At the GGA-PBE level, Co2PdSi6 in Immm shows an enthalpy of formation of -0.39 eV/atom.

According to PET-MAD-S 1.6 (machine-learned potential), ZnPtAs2 in R3m has an enthalpy of formation of -0.10 eV/atom.

According to PET-OMAD-S (machine-learned potential), Ca2Si2S3Te3 in C2/m (remark: doubtful: it includes the strain energy of another functional's geometry) has an enthalpy of formation of -0.79 eV/atom.

At the GGA-PBEsol level, Ga3AsSb2 in P3m1 shows an enthalpy of formation of -0.16 eV/atom.

According to GGA-PBE, GeSiN2O in Cc has an enthalpy of formation of -1.09 eV/atom.

According to GGA-PBEsol, hexagonal Mn3Ga in P63/mmc (remark: not the ground state; doubtful: it includes the strain energy of another functional's geometry) has an enthalpy of formation of 0.02 eV/atom.

According to PET-MAD-S 1.6 (machine-learned potential), Ta2W3CN4 in Cm has an enthalpy of formation of -0.66 eV/atom.

According to vdW-DF2, ScGaAlN3 in Cc has an enthalpy of formation of -1.46 eV/atom.

At the PBE+U level, K2SrCo2F8 in R-3m shows an enthalpy of formation of -2.93 eV/atom.

At the DFT-LDA level, Bi2ScAlO6 in P-6m2 shows an enthalpy of formation of -2.47 eV/atom.

According to PBE+D3(BJ), HfPtS2Se2 in Pm has an enthalpy of formation of -0.89 eV/atom.

According to GGA-PBE, a sheet of Mo2Se3S has an enthalpy of formation of -0.73 eV/atom.

At the WC level, ordered Sc0.5Al0.5N in P-3m1 (remark: doubtful: it includes the strain energy of another functional's geometry) shows an enthalpy of formation of -1.63 eV/atom.

According to SCAN, nickel orthotellurate in R3 (remark: doubtful: it includes the strain energy of another functional's geometry) has an enthalpy of formation of -1.32 eV/atom. In the lab, it shows a formation enthalpy of -1265 kJ/mol, or -1.311 eV/atom (powder, 298 K, transpiration vapour pressure).

At the PBE+D3(BJ) level, BiSb3SeTe5 in Cm shows an enthalpy of formation of -0.18 eV/atom.

According to SCAN, GeBiSbSe4 in I-4m2 (remark: doubtful: it includes the strain energy of another functional's geometry) has an enthalpy of formation of -0.15 eV/atom.

At the MACE-MPA-0 (machine-learned potential) level, TiSn2GeO8 in P-1 shows an enthalpy of formation of -2.12 eV/atom.

At the GGA-PBEsol level, ordered In0.5Ga0.5Bi in P3m1 (remark: doubtful: it includes the strain energy of another functional's geometry) shows an enthalpy of formation of 0.09 eV/atom.

At the GGA-PBE level, Pb3GeO4 in Cm (remark: doubtful: it includes the strain energy of another functional's geometry) shows an enthalpy of formation of -1.10 eV/atom.

According to r2SCAN meta-GGA, BaSc2TiO6 in Imm2 (remark: doubtful: it includes the strain energy of another functional's geometry) has an enthalpy of formation of -3.47 eV/atom.

According to SevenNet-l3i5 (machine-learned potential), GaAl2Sb2As in P3m1 has an enthalpy of formation of -0.22 eV/atom.

At the GGA-PBEsol level, stannite Ag2ZnSnTe4 shows an enthalpy of formation of -0.15 eV/atom.

At the GGA-PBEsol level, In2Al2PAs3 in Pmm2 shows an enthalpy of formation of -0.32 eV/atom.

At the GGA-PBE level, Li2AgF3 in P6_3/mcm shows an enthalpy of formation of -2.23 eV/atom.

At the GGA-PBE level, Fe3Se4 in C2/m (spins ferromagnetic) (remark: doubtful: it includes the strain energy of another functional's geometry) shows an enthalpy of formation of -0.20 eV/atom. Experimentally, Fe3Se4 (C2/m) has a formation enthalpy of -235 kJ/mol (powder, 298.15 K, assessed thermochemical data).

According to GGA-PBEsol, ordered SrZr0.5Ti0.5O3 in Pmm2 (remark: doubtful) has an enthalpy of formation of -3.27 eV/atom.

At the PW91 level, CoPdGe in P3m1 (remark: doubtful: it includes the strain energy of another functional's geometry) shows an enthalpy of formation of 0.01 eV/atom.

At the GGA-PBEsol level, Ti2PbSnO6 in R-3 shows an enthalpy of formation of -2.17 eV/atom.

According to GGA-PBEsol, PdAuSn6Bi2 in C2 has an enthalpy of formation of -0.17 eV/atom.

At the SevenNet-0 (machine-learned potential) level, BaSrDyNbO6 in F-43m shows an enthalpy of formation of -3.06 eV/atom.

At the MACE-MPA-0 (machine-learned potential) level, Ba2BiTaSe6 in Fm-3m shows an enthalpy of formation of -1.02 eV/atom.

At the PET-OMat-S (machine-learned potential) level, IrRh2Co3 in Cm shows an enthalpy of formation of 0.03 eV/atom.